DFT results

GGA-PBEsol predicts that BaSc2ZrO6 in P21/c has a density of 4.544 g/cm³, a mean distance to the nearest neighbour of 2.042 Å, a lattice constant a of 10.69 Å, a lattice constant b of 5.213 Å, a lattice constant c of 5.466 Å and a β of the conventional cell of 95.86 °.

MACE-MPA-0 (machine-learned potential) predicts that ordered Ga0.5Al1.5O3 in R3, No. 146 (-1% uniaxial strain along [0001]) has a volume of 9.0 Å³/atom.

GGA-PBE predicts that LiI (lithium iodide) in Fm-3m, No. 225 has an electron effective mass of 0.29 m_e.

LDA predicts that wurtzite indium phosphide has a volume of 24.9 Å³/atom. In the lab, InP (F-43m) shows a volume of 25.03 Å³/atom (diffraction).

WC predicts that MnO6Sr2Ti in P4/mmm, No. 123 (on the lattice of Ca2TiMnO6) has a largest spin moment on one atom of 2.554 μB.

mBJ gives ordered Sc0.75In0.25N in P-43m, No. 215 (+0.5% biaxial strain in the (111) plane) a computed band gap of 3.30 eV.

vdW-DF-cx gives In2GaAsSb2 in C2 (C2 order with 56% unlike pairs) a formation energy of 0.00 eV/atom.

rev-vdW-DF2 predicts that Fe2AsBr in P-6m2 (at 10 GPa) has a computed band gap of 0.00 eV.